Computed values

As₄CdRh₆ (P6̄m2) by r2SCAN -> mass density 10.17 g/cm³, E_hull (compound itself excluded from the hull) 14 meV atom⁻¹, cohesive energy of the solid 4.59 eV per atom, density of states at the Fermi level 0.39 per eV per atom
HINa₂S (R3m) by HSE06+D3 -> volume per atom 22 Å^3/atom
Na2PbSnF6 (R3) by r2SCAN -> magnetic moment 0.0 μB/atom
AlB2-type B₂Cr (P6/mmm) by r2SCAN -> volume per atom 8 Å^3/atom [experiment: volume 7.82 Å³/atom (diffraction)]
AlPPt₅ (P4/mmm) by PBEsol -> ρel-ph (T = 300 K, lowest-resistivity direction) 14.90 μΩ cm, ratio of the resistivity along the least conductive direction to that along the most conductive 1.57, phonon contribution to the electrical resistivity at 77 K (Ziman formula) 3.93 μΩ cm, temperature coefficient of resistivity (TCR) due to electron-phonon scattering at 300 K 0.35 % per K, Drude relaxation time at 300 K 27.6 fs, plasma frequency (PBEsol) 3.00 eV
Ba₃Bi₄O₁₂Rb (R3̄c) by r2SCAN -> volume per atom 16 Å^3/atom
F₅HfK (P1̄) by r2SCAN -> mass density 4.76 g/cm³, E_hull (compound itself excluded from the hull) 13 meV atom⁻¹, cohesive energy of the solid 5.51 eV per atom
Cs2GeBrCl3 (Aem2) by r²SCAN+rVV10 (remark: without LO-TO splitting) -> highest-frequency Γ mode without LO–TO splitting 245 1/cm
LiScCdP2 (P3m1) by HSE06 with spin-orbit coupling -> theoretical band gap 1.0 eV
HgIn (R3̄m) by r2SCAN -> volume per atom 26 Å^3/atom [experiment: volume 24.12 Å³/atom (diffraction)]
KO₂Y (P6₃/mmc), carriers: electrons by a calculation of masses (PBEsol's bands fitted to HSE06's, without spin-orbit coupling) -> minimum eigenvalue of the electron effective mass tensor at the HSE06 level 0.60 m0, maximum eigenvalue of the electron effective mass tensor at the HSE06 level 0.62 m0, m*_DOS,e (HSE06) 0.80 m0, assured electron density-of-states effective mass (HSE06) 0.48 m0, electron Fermi-surface complexity factor calculated with the HSE06 hybrid functional 1.5, assured Fermi surface complexity factor for electrons from HSE06 1.0
Mg₄P₆Rh₆Sc (Im3̄m) by PBEsol, quasi-harmonic to first order -> average linear thermal expansion coefficient at 300 K (PBEsol) 9.3 ppm/°C, average αL (PBEsol, 300–1000 K) 10.0 ppm/°C, thermodynamic Gruneisen parameter γth from PBEsol at T = 300 K 1.58, (∂P/∂T)_V at 300 K from PBEsol 3.97 MPa/K
Pt₅SiSn (P4/mmm) by phonons alone in r²SCAN, at 300 K -> r2SCAN electron mean free path at 300 K 25.7 nm
Bi2ThO5 (C2/m) by HSE06 -> theoretical band gap 3.0 eV
SnYZn (P6₃/mmc) by r2SCAN -> magnetic moment 0.0 μB/atom
AsCaPt (P6̄m2) by r²SCAN, for the best-conducting or the mean polarisation -> threshold energy for interband transitions to give ε″ = 1 (most conductive or averaged polarisation) 0.97 eV, lowest plasmon resonance energy (max-conductivity or avg. polarization) 13.92 eV
Bi2Te3 (P-3m1) by r²SCAN+rVV10 (remark: without LO-TO splitting) -> highest-frequency Γ mode without LO–TO splitting 147 1/cm [experiment: Bi2Te3 (tetradymite, R-3m): highest zone-centre phonon 134 cm⁻¹ (Raman spectroscopy)]
YRhSi3 (I4mm) by r²SCAN with the coupling to phonons -> linear specific heat coefficient at the r2SCAN level 4.97 mJ/(mol K²)
RbNbS3 (Cmc21) by r²SCAN+rVV10 -> hole effective mass in the heaviest direction 3.97 m0, energy separation between the highest and second-highest valence bands at the VBM k-point 0.50 eV, closest approach in energy of the next band to the lowest conduction band in the vicinity of the CBM 0.78 eV, closest approach in energy of the top valence band to the next lower band around the VBM 0.17 eV, abs(Ec↑ − Ec↓) 0.00 eV, abs(Ev↑ − Ev↓) 0.00 eV
PbZnF6 (R-3) by r2SCAN -> electron Fröhlich coupling constant α 3.62, electron Fröhlich polaron binding energy E_pol 150.7 meV, Fröhlich coupling constant for holes 8.16, mean longitudinal optical phonon energy ħω_LO 40 meV, optical dielectric constant entering the Fröhlich polaron model 2.69, static dielectric constant used in the polaron calculation 7.3
CsSnICl2 (Pmc21) by r²SCAN+rVV10 -> mass density 3.91 g/cm³, cohesive energy of the solid 3.14 eV per atom
NaMgPd2 (P4/mmm) by phonons alone in PBEsol, at 300 K -> electron λ_mfp(300 K) 48.6 nm
Cd(OH)Cl (P63mc) by r²SCAN+D4 -> volume per atom 15 Å^3/atom [experiment: volume 14.87 Å³/atom (diffraction)]
GeN₂Ti₃ (R3m) by r2SCAN -> magnetic moment 0.0 μB/atom
PdRb₂ (Fm3̄m) by r²SCAN+rVV10 -> magnetic moment 0.0 μB/atom
NiSb₃Zr₅ (P6₃/mcm) by a learned potential, Reuss's bound at 300 K, on a structure that the potential relaxed and DFT didn't -> KR (300 K, MLIP) 127.1 GPa
BiBr (C2/m) by r²SCAN+rVV10 -> mass density 6.90 g/cm³, E_hull (compound itself excluded from the hull) 17 meV atom⁻¹, cohesive energy of the solid 2.54 eV per atom
BrClPdS (P1̄) by r²SCAN+rVV10 -> mass density 4.49 g/cm³, E_hull (compound itself excluded from the hull) 18 meV atom⁻¹, cohesive energy of the solid 3.00 eV per atom
GeHNiSr (P4/nmm) by PBEsol -> ρel-ph (T = 300 K, lowest-resistivity direction) 39.74 μΩ cm, ratio of the resistivity along the least conductive direction to that along the most conductive 8.16, square-wire resistivity ρ (w = 8 nm, T = 300 K) 51.3 μΩ cm
AlAs₂LiO₇ (C2), gap: G0W0 by the Bethe-Salpeter equation (on r²SCAN's bands) -> lowest singlet exciton binding energy from the Bethe–Salpeter equation 0.839 eV, splitting between the lowest singlet and the lowest bright exciton 0.000 meV, energy of the first non-dark singlet exciton relative to the lowest singlet 0.000 meV, total oscillator strength f_tot of the first bright exciton 0.35 per nm³, f_osc (first bright exciton, optimal polarization) 1.1 per nm³, singlet–triplet energy gap ΔEST 391.6 meV
NbSbZr (I4/mmm) by r2SCAN -> mass density 7.99 g/cm³, E_hull (compound itself excluded from the hull) -28 meV atom⁻¹, cohesive energy of the solid 5.52 eV per atom, density of states at the Fermi level 0.58 per eV per atom
TiRuRhIn (R-3m) by anisotropic Eliashberg theory in r²SCAN -> Tc (anisotropic Eliashberg, r2SCAN) 0.0 K